NiPt2Fe (Pmmm, #47) was studied in DFT (PBEsol), where its V/N equals 13.1 Å³/atom.
Al8Cu4NiCoPt2 (Fmm2, #42) was studied in DFT (PBE), where its V/N equals 13.4 Å³/atom.
PdPtGeSi (P21/m, #11) was studied in SevenNet-0 (machine-learned potential), where its V/N equals 16.0 Å³/atom.
When In2Si2O7 (C2/m) is measured, the volume is 11.89 Å³/atom (300 K, diffraction). thortveitite-type In2Si2O7 was studied in DFT (PBE), where its V/N equals 12.4 Å³/atom.
Measurements on AgBF4 (Pnma) find a volume of 12.09 Å³/atom (diffraction). Within PET-MAD-S 1.6+D3(BJ) (machine-learned potential), AgBF4 (Cmcm, #63) is found to have a V/N of 13.1 Å³/atom.
Sn7Ge (P-43m, #215) was studied in GFN1-xTB (tight binding), where its V/N equals 32.7 Å³/atom.
Within DFT (PBE), Fe2Co2Ni (Imm2) is found to have a V/N of 11.2 Å³/atom.
PbSnSi2O8 (Pm, #6) was studied in MACE-MPA-0 (machine-learned potential), where its V/N equals 10.7 Å³/atom.
Experiment gives PdSi (Pnma) a volume of 14.65 Å³/atom (diffraction). Within DFT (PBEsol), MnP-type PdSi is found to have a V/N of 14.5 Å³/atom.
Experiment gives Bi2MnTe4 (R-3m) a volume of 31.69 Å³/atom (diffraction). Within CHGNet 0.3.0+D3(BJ) (machine-learned potential), Bi2MnTe4 (R-3m, #166) is found to have a V/N of 30.2 Å³/atom.
Within DFT (PBEsol), BiS2 (C2/m) is found to have a V/N of 23.1 Å³/atom.
Within SevenNet-l3i5 (machine-learned potential), Co5Ni (P2/m) is found to have a V/N of 10.9 Å³/atom.
Ti4C3N (R-3m, #166) was studied in MACE-MPA-0 (machine-learned potential), where its V/N equals 10.0 Å³/atom.
Experiment gives Sb2Te3 (R-3m) a volume of 31.24 Å³/atom (diffraction). Sb2Te3 (Pnma, #62) was studied in PBE+D3, where its V/N equals 34.3 Å³/atom.
Pb4PtRh (Cmme, #67) was studied in DFT (PBE), where its V/N equals 23.8 Å³/atom.
LaCuPt4 (Cmmm) was studied in r2SCAN meta-GGA, where its V/N equals 18.0 Å³/atom.